Simulation summary

| crystal | space group | system | functional | remark | result | experiment |
|---|---|---|---|---|---|---|
| In3GaS3Se3 | R3 | - | SevenNet-l3i5 (machine-learned potential) | without LO-TO splitting | highest zone-center phonon frequency 261 cm-1 | - |
| Co3NiCu2Sn2 | Fmmm | - | MACE-MPA-0 (machine-learned potential) | - | shear modulus (Hill average) 61.82 GPa; Young's modulus (Hill average) 163.1 GPa; highest zone-centre vibration of the computed cell 238.5 cm⁻¹; energy of mixing from Ni2CuSn and Co2CuSn in the P4/mmm structure 2.611 meV/atom; Poisson's ratio (Hill average) 0.319; longitudinal speed of sound in a polycrystal 4.966 km/s | - |
| HfSSe | P3m1 | under 0.5 GPa | r²SCAN+D3(BJ) | - | computed smallest direct gap 1.327 eV | - |
| SrMg2InSn | I4mm | [110], [001] shear strain component = +1.8% | DFT (r2SCAN) | - | density of states within about 0.2 eV of the Fermi level 0.234 states/eV per atom; energy relative to the unstrained cell 0.972 meV/atom; shear stress 0.617 GPa | - |
| Cs2MgPbTe4 | I-42m | - | GW (G0W0@HSE06) | - | computed band gap 1.53 eV | - |
| Ca2MgSe3 | Cc | - | r²SCAN-L | - | formation energy -1.72 eV/atom | - |
| Hg2SeTe | R3m | biaxial ε_∥ = +3%, (11-20) plane | DFT (r2SCAN) | - | lattice constant a 4.586 Å; lattice constant c 45.48 Å; density 7.531 g/cm³; mean distance to the nearest neighbour 2.763 Å; shortest distance from Se to its first shell of neighbours 2.699 Å; longest distance from Se to its first shell of neighbours 2.777 Å | - |
| CaZn5S4Se2 | P3m1 | - | DFT-PBEsol | without LO-TO splitting | highest zone-center phonon frequency 336 cm-1 | - |
| CdZn2Se3 | P3m1 | under 1.5 GPa | hybrid DFT (HSE06) | - | computed smallest direct gap 1.861 eV | - |
| NaSnBr3 | Cmc21 | biaxial ε_∥ = +1.5%, (010) plane | r²SCAN+rVV10 | without LO-TO splitting | highest zone-center phonon frequency 187 cm-1 | - |
| RhGeO4 | Cmmm | +2% [010] uniaxial strain | MACE-MPA-0 (machine-learned potential) | - | energy relative to the unstrained cell 4.199 meV/atom; uniaxial stress, positive in tension 6.361 GPa | - |
| LaAgAu3In | R3m | - | hybrid DFT (HSE06) | doubtful: the cell and its end members may not have kept one structure | energy of mixing from LaAg4In and LaAu4In in the F-43m structure -20.89 meV/atom | - |
| Nb4AsP3 | C2 | biaxial ε_∥ = +0.75%, (001) plane | DFT (r2SCAN) | - | density of states within about 0.2 eV of the Fermi level 0.113 states/eV per atom; energy relative to the unstrained cell 2.428 meV/atom; mean in-plane stress, positive in tension 3.083 GPa | - |
| GaB4P4Sb | I-4 | - | DFT (r2SCAN) | - | mean electron effective mass 0.31 m_e | - |
| K4Na2PAs | P-6m2 | - | DFT (LDA) | - | formation energy -0.39 eV/atom | - |
| CdSiN2 | I-42d | at 2 GPa | DFT (r2SCAN) | - | change in volume -1.007 % | - |
| Pd6Au2Mg3Cd | I4mm | - | DFT (r2SCAN) | - | volume 16.1 Å³/atom | - |
| Pb3CdS4 | R-3m | - | BEEF-vdW | - | volume 26.0 Å³/atom | - |
| Na2Li2SrP2 | R-3m | - | DD-RSH-CAM+SOC | - | computed band gap 2.03 eV | - |
| CdZn5S4Se2 | P3m1 | under 0.5 GPa | DD-RSH-CAM | - | computed smallest direct gap 3.139 eV | - |
| LiZnNO4 | I-4 | - | MS-PBEl | - | formation energy -0.77 eV/atom | - |
| NiPdGaAl | F-43m | - | hybrid DFT (HSE06) | - | density of states within about 0.2 eV of the Fermi level 0.283 states/eV per atom; mean Fermi velocity 11.19 10⁵ m/s | - |
| Hf2Co | I4/mcm | - | DFT (r2SCAN) | - | volume 17.8 Å³/atom | - |
| RbSrTlCl6 | P312 | in the CsSrTlCl6 lattice | DFT-PBEsol | without LO-TO splitting | highest zone-center phonon frequency 230 cm-1 | - |
| Hg3ZnSTe3 | R3m | biaxial ε_∥ = +2.4%, (11-20) plane | SevenNet-0 (machine-learned potential) | without LO-TO splitting | highest zone-center phonon frequency 245 cm-1 | - |
| HfSiO4 | I41/amd | +1.5% [001] uniaxial strain | B3PW91 | - | volume 10.8 Å³/atom | unstrained HfSiO4 (I41/amd): volume 10.73 Å³/atom (diffraction) |
| La2CuGe | Fm-3m | - | DFT (r2SCAN) | - | density 6.745 g/cm³; mean distance to the nearest neighbour 3.211 Å; lattice constant a 7.415 Å; mean distance from the Cu site to its 8 nearest neighbours 3.211 Å | - |
| HfS2 | C2/m | - | r²SCAN+D3(BJ)-ATM | doubtful: it includes the strain energy of another functional's geometry | formation energy -1.83 eV/atom | - |
| WPtRu | P4/nmm | - | hybrid DFT (HSE06) | - | formation energy -0.08 eV/atom | - |
| AuCu | I41/amd | - | DFT (r2SCAN) | - | volume 14.6 Å³/atom | AuCu (P4/mmm): volume 14.39 Å³/atom (diffraction) |
| Mg3Sc2Fe | P4/mmm | - | AM05 | - | density of states within about 0.2 eV of the Fermi level 0.479 states/eV per atom | - |
| YOF | P4/nmm | - | DFT (r2SCAN) | - | lattice constant a 3.399 Å; lattice constant c 6.047 Å; density 5.891 g/cm³; mean distance to the nearest neighbour 2.279 Å; mean distance from O to its 5 nearest neighbours 2.423 Å | YOF (phase not stated): density 5.18 g/cm³ |